Calculated properties

- ZrHfSe4 [P-3m1, no. 164], Br_Se center (site 1 of 4), 1 in 24: rev-vdW-DF2 unit-cell parameter a 3.744 angstrom, lattice parameter c 24.70 angstrom, ⟨d_NN⟩ (dopant site, 3-fold coordination) 2.841 angstrom, volume change per atom 0.003 %
- CsCl-type IrGa [Pm-3m]: DFT-PBEsol unit-cell parameter a 3.021 angstrom, calculated density 15.77 g/cm^3, mean nearest-neighbour distance 2.617 angstrom, average distance between Ga and its 8 nearest neighbours 2.617 angstrom; vs experimental value: a = 3.004 Å (diffraction)
- SiGe [Amm2, no. 38]: DFT-PBE unit-cell parameter a 3.963 angstrom, b lattice parameter 7.924 angstrom, lattice parameter c 11.20 angstrom, calculated density 3.806 g/cm^3, mean nearest-neighbour distance 2.413 angstrom, smallest separation between two non-hydrogen atoms 2.396 angstrom
- LuYO3 [P-3m1, no. 164], Ca_Lu center, 1 in 6: DFT-PBEsol unit-cell parameter a 3.604 angstrom, lattice parameter c 11.44 angstrom, ⟨d_NN⟩ (dopant site, 7-fold coordination) 2.428 angstrom, volume change per atom 1.325 %
- Bi2O2Se [I4/mmm, no. 139], As_Se center, 1 in 5: DFT-PBE unit-cell parameter a 3.921 angstrom, lattice parameter c 12.53 angstrom, ⟨d_NN⟩ (dopant site, 20-fold coordination) 3.582 angstrom, volume change per atom 0.680 %
- Ga2Au [Fm-3m, no. 225], Hg_Ga center, 1 in 16: DFT-r2SCAN unit-cell parameter a 6.143 angstrom, ⟨d_NN⟩ (dopant site, 4-fold coordination) 2.776 angstrom, volume change per atom 2.079 %
- SnAgLi2 [F-43m, no. 216]: DFT-PBE unit-cell parameter a 6.590 angstrom; vs experimental value: a = 6.552 Å (diffraction)
- MnCl2 [C2/m, no. 12]: rVV10 unit-cell parameter a 6.382 angstrom, b lattice parameter 3.694 angstrom, lattice parameter c 6.156 angstrom
- Al3Ga3P5As [P3m1, no. 156], Si_P center (site 1 of 5), 5% Si: DFT-PBEsol unit-cell parameter a 3.868 angstrom, lattice parameter c 19.22 angstrom, ⟨d_NN⟩ (dopant site, 4-fold coordination) 2.399 angstrom, volume change per atom 0.365 %
- SnSi2O6 [C2, no. 5]: DFT-PBEsol unit-cell parameter a 9.197 angstrom, b lattice parameter 4.870 angstrom, lattice parameter c 5.687 angstrom, calculated density 3.532 g/cm^3, mean nearest-neighbour distance 1.662 angstrom, average distance between Sn and its 4 nearest neighbours 1.938 angstrom
- Ni3Fe, (111) film, about 10 Å thick: DFT-PBE unit-cell parameter a 5.008 angstrom, mean nearest-neighbour distance 2.467 angstrom, vertical distance between the top and bottom atoms 8.119 angstrom
- PbSiGe2 [R3m, no. 160]: DFT-PBEsol unit-cell parameter a 4.166 angstrom, lattice parameter c 20.76 angstrom
- Mn5O8 [C2/m, no. 12]: DFT-PBE unit-cell parameter a 9.836 angstrom, b lattice parameter 5.731 angstrom, lattice parameter c 4.920 angstrom; vs experimental value: a = 10.34, b = 5.72, c = 4.85 Å (powder X-ray diffraction, on the paper's own axes)
- W2Se3Te [P3m1, no. 156], Sb_Se center (site 2 of 3), 16.7% Sb: PBE+D3(BJ) unit-cell parameter a 3.310 angstrom, lattice parameter c 13.34 angstrom, ⟨d_NN⟩ (dopant site, 3-fold coordination) 2.843 angstrom, volume change per atom 1.283 %
- Ga3InSb4 [R3m, no. 160]: DFT (LDA) unit-cell parameter a 4.350 angstrom, lattice parameter c 42.66 angstrom
- VF4, atomically thin sheet: DFT (LDA) (remark: doubtful) unit-cell parameter a 4.765 angstrom, b lattice parameter 5.240 angstrom